Calculated properties

According to LDA, TiNiCuAl [F-43m] has a near-Fermi-level density of states (DOS, window half-width ≈ 0.2 eV) of 0.493 states/eV per atom and an average electron speed at the Fermi level of 3.175 10⁵ m/s.

At the r²SCAN+D3(BJ)+SOC level, NaLiRaSnSe4 [I-4] (uniaxial strain ∥ [001]: +3.6%) shows a cell volume per atom of 29 Å3/atom.

At the MACE-MPA-0 (machine-learned potential) level, TiPdCu2 [Pmmn] shows a B0 of 152 GPa.

According to AM05+U, PbZn3Te4 [P-43m] has a cell volume per atom of 32 Å3/atom.

At the rev-vdW-DF2 level, trigonal selenium shows a cell volume per atom of 25 Å3/atom. Experiment gives it a volume of 27.26 Å³/atom (diffraction).

At the SevenNet-0 (machine-learned potential) level, MnCoB [Ima2] shows a heat of formation of -0.3 eV atom⁻¹.

At the HSE12s level, LaAuZn2Al [Imm2] shows a near-Fermi-level density of states (DOS, window half-width ≈ 0.2 eV) of 0.520 states/eV per atom.

According to r2SCAN, SrPdTe [P-6m2] has a cell volume per atom of 27 Å3/atom.

According to r2SCAN, Tl2Se [P-3m1] (on the lattice of In2Se) has a near-Fermi-level density of states (DOS, window half-width ≈ 0.2 eV) of 0.162 states/eV per atom.

According to PBEsol, IrPTe [P213] has a direction-averaged hole mass mh (harmonic mean) of 0.341 m0, a polycrystalline shear modulus in the Voigt-Reuss-Hill approximation of 107.5 GPa, a Hill-averaged Young's modulus of 267.7 GPa, an elastic stiffness constant C11 of 364.1 GPa and an elastic stiffness constant C12 of 80.78 GPa.

According to PBEsol, magnesium indium sulfide (MgIn2S4) [P-42m] (remark: without LO-TO splitting) has a maximum zone-center phonon frequency (no LO-TO splitting) of 345 cm⁻¹.

According to PBEsol, InGa2Al2P5 [Cm] has a heat of formation of -0.4 eV atom⁻¹.

At the WC level, MoNi3Al2 [P4/mmm] (remark: doubtful: it includes the strain energy of another functional's geometry) shows a heat of formation of -0.4 eV atom⁻¹.

At the r²SCAN+SOC level, ordered Ta0.5Nb0.5 [Cmme] (with the lattice vectors of TaW) shows a near-Fermi-level density of states (DOS, window half-width ≈ 0.2 eV) of 1.302 states/eV per atom and an average electron speed at the Fermi level of 4.673 10⁵ m/s.

At the PBEsol level, Sc4OSe3 [Cmmm] shows a B0 of 101 GPa.

According to r2SCAN, LaCd3Al2 [P6/mmm] has a near-Fermi-level density of states (DOS, window half-width ≈ 0.2 eV) of 0.526 states/eV per atom, an isotropically averaged Drude plasma energy of 4.761 eV, a free-carrier plasma energy in the ab plane of 4.711 eV, a Drude plasma frequency for light polarized along c of 4.860 eV, a directionally averaged resistivity–mean free path product of 14.48 10⁻¹⁶ Ω m² and a basal-plane resistivity scaling figure of merit (ρ0λ) of 14.54 10⁻¹⁶ Ω m².